First-principles data

When BaZn(CO3)2 [R-3c, rhombohedral] is calculated with r2SCANh, the formation energy is -2.01 eV per atom.
We ran r2SCAN on CePtSi2 [P4/nmm, tetragonal] and found that its density is 8.06 g/cm³, its ΔE vs. competing phases is 393 meV/atom, its cohesive energy is 5.42 eV per atom and its density of states at the Fermi level is 0.65 per eV per atom.
In experiments on La2CuO4 (Cmce), the density is 7.03 g/cm³ (single crystal, annealed in N2). When low-temperature orthorhombic lanthanum cuprate is calculated with r2SCAN, the density is 7.07 g/cm³, the ΔE vs. competing phases is 25 meV/atom and the cohesive energy is 6.15 eV per atom.
When magnesium hexafluorotitanate [R-3, rhombohedral] is calculated with r2SCAN, the formation energy is -3.77 eV per atom.
When MgNiBr6 [Pnn2, orthorhombic] is calculated with r2SCAN+rVV10, the magnetic moment per atom is 0.00 μB/atom.
When Y2MgRu3 [R-3m] is calculated with r2SCAN, the density is 7.49 g/cm³, the ΔE vs. competing phases is 55 meV/atom, the cohesive energy is 5.03 eV per atom and the density of states at the Fermi level is 0.74 per eV per atom.
We ran r2SCAN on K2BaAg2(CN)4 [I-4m2, tetragonal] and found that its density is 2.98 g/cm³, its ΔE vs. competing phases is 520 meV/atom and its cohesive energy is 4.54 eV per atom.
When nickel gallium sulfide [P-3m1, trigonal] is calculated with r2SCAN+rVV10, the density is 3.99 g/cm³.
We ran HSE06 on cubic perovskite AgNiF3 and found that its average volume per atom is 12.6 A^3/atom.
When ZrTeI [F-43m, cubic] is calculated with r2SCAN+rVV10, the largest atom-resolved magnetic moment is 0.31 μ_B, the volume magnetization μ0M is 0.00 T and the magnetic energy difference ΔE = E_other − EFM (lowest-energy other order) is -7 meV per magnetic atom.
We ran r2SCAN+U on BeMoF6 [R-3] and found that its formation energy is -2.91 eV per atom.
When Tl2PtF6 [P-3m1, trigonal] is calculated with HSE06, the calculated bandgap is 3.92 eV.
We ran r2SCAN+rVV10 on NaIrSe2 [P-3m1, trigonal] and found that its average volume per atom is 20.2 A^3/atom.
When PbBiO2Br [P4/mmm] is calculated with r2SCAN+rVV10, the ΔE vs. competing phases is 16 meV/atom.
When Na2PdSe2 [Cmc2_1, orthorhombic] is calculated with r2SCAN+rVV10, the density is 4.68 g/cm³, the ΔE vs. competing phases is -30 meV/atom and the cohesive energy is 3.36 eV per atom.
When Sc2ZrAl [I4/mmm, tetragonal] is calculated with r2SCAN, the formation energy is -0.22 eV per atom.
When MgCo6P4 [P-6m2, hexagonal] is calculated with PBE, the formation energy is -0.64 eV per atom.
When AlSnF6 [R-3] is calculated with r2SCAN, the magnetic moment per atom is 0.00 μB/atom.
When Rb2K2O(O2) [Cmmm, orthorhombic] is calculated with r2SCAN, the formation energy is -1.08 eV per atom.
When Sc4Ru7Ge2As4 [Fmm2, orthorhombic] is calculated with r2SCAN, the incompressibility is 183 GPa.
When CuZn2Al [R-3m, rhombohedral] is calculated with r2SCAN, the average volume per atom is 13.9 A^3/atom.
When beta-selenium dioxide [Pmc2_1, orthorhombic] (temperature: 300) is calculated with Boltzmann equation in PET-MAD, on a structure that the potential relaxed and DFT didn't, the average phonon thermal conductivity at 300 K from Boltzmann transport with an ML potential is 1.69 W/(m·K), the κph at 300 K along the most thermally conductive direction, from the BTE using a machine learning potential (MLP) is 3.26 W/(m·K), the smallest principal value of the MLIP-based BTE lattice thermal conductivity tensor at 300 K is 0.78 W/(m·K), the MLIP-based Boltzmann-transport lattice thermal conductivity anisotropy (highest/lowest direction) at 300 K is 4.18, the isotropic average of κl at 300 K in the absence of isotopic disorder (MLFF-based Boltzmann transport calculation) is 1.70 W/(m·K) and the phonon ⟨Γ/ω⟩ at 300 K (MLIP, BTE) is 4.2 %.
When CdFeO3 [R3, rhombohedral] is calculated with r2SCAN, the calculated direct gap Eg^dir is 0.43 eV.
In the lab, Sr2Mn2O5 (Pbam) shows an ordered moment of 3.44 μB (for Mn, at 20 K, by neutron diffraction, on a powder). When Sr2Mn2O5 [Pbam] is calculated with r2SCAN, the largest atom-resolved magnetic moment is 3.06 μ_B, the volume magnetization μ0M is 0.00 T and the magnetic energy difference ΔE = E_other − EFM (lowest-energy other order) is -82 meV per magnetic atom.
When Ni2ScRuO6 [R3, rhombohedral] is calculated with r2SCAN+U, the density is 5.71 g/cm³.
Measurements on Rb2SiF6 (Fm-3m) find a formation enthalpy of -2838 kJ/mol, or -3.268 eV/atom (single crystal, 298 K). When rubidium hexafluorosilicate [P6_3mc, hexagonal] is calculated with r2SCAN, the formation energy is -3.42 eV per atom.
We ran r2SCAN+rVV10 on NiVCl6 [R-3, rhombohedral] and found that its density is 3.34 g/cm³ and its cohesive energy is 3.47 eV per atom.
Measurements on SbAs3Se4F6 (P21/m) find a volume of 22.60 Å³/atom (diffraction). When SbAs3Se4F6 [P2_1/m, monoclinic] is calculated with r2SCAN+D4, the average volume per atom is 21.9 A^3/atom.
We ran r2SCAN on ScWO4 [C2/m, monoclinic] and found that its density is 7.04 g/cm³, its ΔE vs. competing phases is 13 meV/atom and its cohesive energy is 6.80 eV per atom.
We ran r2SCAN on Ca7Zr3Sb2O18 [P1] and found that its calculated bandgap is 4.12 eV.
We ran band alignment in DD-RSH-CAM (as a correction to r2SCAN) on delafossite copper gallium oxide (11-20) [R-3m, rhombohedral] (against: water) and found that its energy offset E_CBM − E(H⁺/H₂) at pH 7 (DD-RSH-CAM, vacuum scale) is 1.32 eV, its VBM depth below the O₂/H₂O level at pH 7 (DD-RSH-CAM) is 0.68 eV and its lower of the DD-RSH-CAM driving forces for HER and OER at pH 7 is 0.68 eV.
When Cs2NiF6 [Fm-3m] is calculated with r2SCAN+U, the formation energy is -2.42 eV per atom.